We ran DFT (r2SCAN) on CoPb2 (space group #140) and found that its elastic constant C33 is 142.7 GPa, its elastic constant C44 is 19.09 GPa, its Poisson's ratio (Hill average) is 0.332, its longitudinal speed of sound in a polycrystal is 3.157 km/s, its transverse speed of sound in a polycrystal is 1.584 km/s and its elastic Debye temperature is 192.8 K.
When Y2AgAl7 (space group #115) is calculated with rev-vdW-DF2, the formation energy is -0.3 eV per atom.
We ran DFT (PBEsol) on CaY2F8 (space group #12) and found that its mean electron effective mass is 0.63 electron masses.
We ran SevenNet-l3i5 (machine-learned potential) on ordered PbS0.6Se0.4 (space group #166) (-3% axial strain in the [0001] direction) and found that its volume is 28 Å³ per atom.
We ran rev-vdW-DF2 on KRhTeSe (space group #160) (remark: doubtful: it includes the strain energy of another functional's geometry) and found that its energy of mixing from KRhSe2 and KRhTe2 in the R-3m structure is 4.048 meV/atom.
When In2GaN3 (space group #156) is calculated with DFT (r2SCAN) (remark: without LO-TO splitting), the highest zone-center phonon frequency is 672 cm⁻¹.
When ordered ScSe0.5S0.5 (space group #166) is calculated with hybrid DFT (HSE06), the volume is 19 Å³ per atom.
We ran optB88-vdW on MnFeCoSn (space group #47) (remark: doubtful: it includes the strain energy of another functional's geometry) and found that its formation energy is 0.1 eV per atom.
When Ga5P4Bi (space group #160) is calculated with SevenNet-0 (machine-learned potential), the volume is 23 Å³ per atom.
When La3CoSn (space group Pm-3m) (-1.6% biaxial strain in the (111) plane) is calculated with DFT (r2SCAN), the density of states within about 0.2 eV of the Fermi level is 0.666 states/eV per atom, the energy relative to the unstrained cell is 5.525 meV/atom and the mean in-plane stress, positive in tension is -1.905 GPa.
When K2Cd2SPo2 (space group #12) is calculated with DFT (PBEsol), the formation energy is -0.7 eV per atom.
When LaZrC (space group #59) is calculated with hybrid DFT (HSE06) (remark: doubtful: it includes the strain energy of another functional's geometry), the formation energy is -0.5 eV per atom.
We ran SevenNet-l3i5 (machine-learned potential) on CdAl4Sb4Se (space group #160) (remark: without LO-TO splitting) and found that its highest zone-center phonon frequency is 330 cm⁻¹.
We ran DFT (PBEsol) on Mg3Zn2S3Se2 (space group R3m) and found that its formation energy is -1.1 eV per atom.
We ran HSEsol on Pd5In (space group #10) and found that its volume is 15 Å³ per atom.
When Ca2Pd (space group I4/mmm) is calculated with TM, the volume is 28 Å³ per atom.
When CdZnHg2STe3 (space group Amm2) is calculated with HISS, the hole mass (harmonic mean over directions) is 0.181 m_e and the energy of mixing from CdHg3STe3 and CdZn3STe3 in the Amm2 structure is 0.499 meV/atom.
When In5NP4 (space group R3m) (-3% uniaxial strain along [0001]) is calculated with DFT (r2SCAN), the mean transverse strain is 0.800 %.
When Ir2Si3 (space group #194) is calculated with hybrid DFT (HSE06), the lowest optical phonon at the zone centre (negative if imaginary) is 65.69 cm⁻¹.
When Tl2ZnGeS4 (space group #121) is calculated with r2SCAN+SOC, the formation energy is -0.6 eV per atom.
When AlBN2 (space group #156) (under biaxial strain of +1% in the (0001) plane) is calculated with DFT (r2SCAN) (remark: without LO-TO splitting), the highest zone-center phonon frequency is 1022 cm⁻¹.
We ran hybrid DFT (HSE06) on BaCu2In (space group #166) and found that its volume is 26 Å³ per atom.
We ran DFT (PBEsol) on silicon carbide (SiC) (space group #12) (-3.6% axial strain in the [100] direction) (remark: without LO-TO splitting) and found that its highest zone-center phonon frequency is 1040 cm⁻¹. Experimentally, unstrained SiC (3-layer polytype, F-43m) has a highest zone-centre phonon of 795 cm⁻¹ (Raman).
We ran LAK on BaZnBiH (space group P3m1) and found that its mean electron effective mass is 0.05 electron masses.
We ran DFT (PBEsol) on kesterite Ag2ZnSiS4 and found that its lowest optical phonon at the zone centre (negative if imaginary) is 32.30 cm⁻¹, its mean electronic relative permittivity is 6.936, its mean lattice thermal conductivity at 300 K is 0.984 W/(m K), its lattice thermal conductivity across the c axis at 300 K is 1.038 W/(m K), its lattice thermal conductivity along the c axis at 300 K is 0.875 W/(m K) and its mean lattice thermal conductivity at 300 K with a single isotope of each element is 0.987 W/(m K).
We ran DFT (PBEsol) on wurtzite Si0.5Ge0.5 and found that its volume is 21 Å³ per atom.
We ran rVV10 on anhydrite (calcium sulfate) (space group #63) and found that its computed smallest direct gap is 6.462 eV.
When LuGeS (space group #129) is calculated with r2SCAN+SOC, the formation energy is -1.4 eV per atom.
We ran DFT (PBEsol) on La4PSbBi2 (space group #10) and found that its volume is 33 Å³ per atom.
We ran LAK on AlAsO4 (space group Cmcm) and found that its mean electron effective mass is 0.41 electron masses.
We ran HSE06+D3(BJ) on Mg2V2IBr7 (space group #8) (remark: not the ground state) and found that its volume is 26 Å³ per atom.
When Mg5OSe4 (space group Immm) is calculated with DFT (PBEsol) (remark: without LO-TO splitting), the highest zone-center phonon frequency is 373 cm⁻¹.